| Compound | Space group | System | Functional | Remark | Calculated band gap [eV] | lab value |
|---|---|---|---|---|---|---|
| HfMoTi₂O₈ | Pmmm | - | DFT (PBEsol) | - | 0.0 | - |
| BaSbCl | Cc | uniaxial strain ∥ [010]: +1% | GLLB-SC | - | 0.7 | - |
| CoAg₃ | Pmm2 | uniaxial strain ∥ [100]: -1.5% | PW91 | - | 0.0 | - |
| Sc₂GaAlO₆ | Cm | uniaxial strain ∥ [100]: +1.5% | B3LYP | doubtful: the k-points may have missed a band edge, or a crossing of bands | 4.9 | - |
| Ba₂SrTi₃O₉ | Cm | (001) plane strained biaxially by +1%, remaining dimensions unchanged | PBE+U | - | 2.0 | - |
| Fe₅Ni | R3̄m | -0.8% (112̄0) biaxial strain | DFT (PBE) | - | 0.0 | - |
| HfTiZr₂O₈ | P1̄ | (001) plane strained biaxially by +3%, remaining dimensions unchanged | HSE06 hybrid DFT | - | 3.9 | - |
| Ta₂PdS₆ | C2/m | - | vdW-DF-cx | - | 0.0 | Ta2PdS6 (C2/m): band gap 0.82 eV (nanostructure, 3 layers) |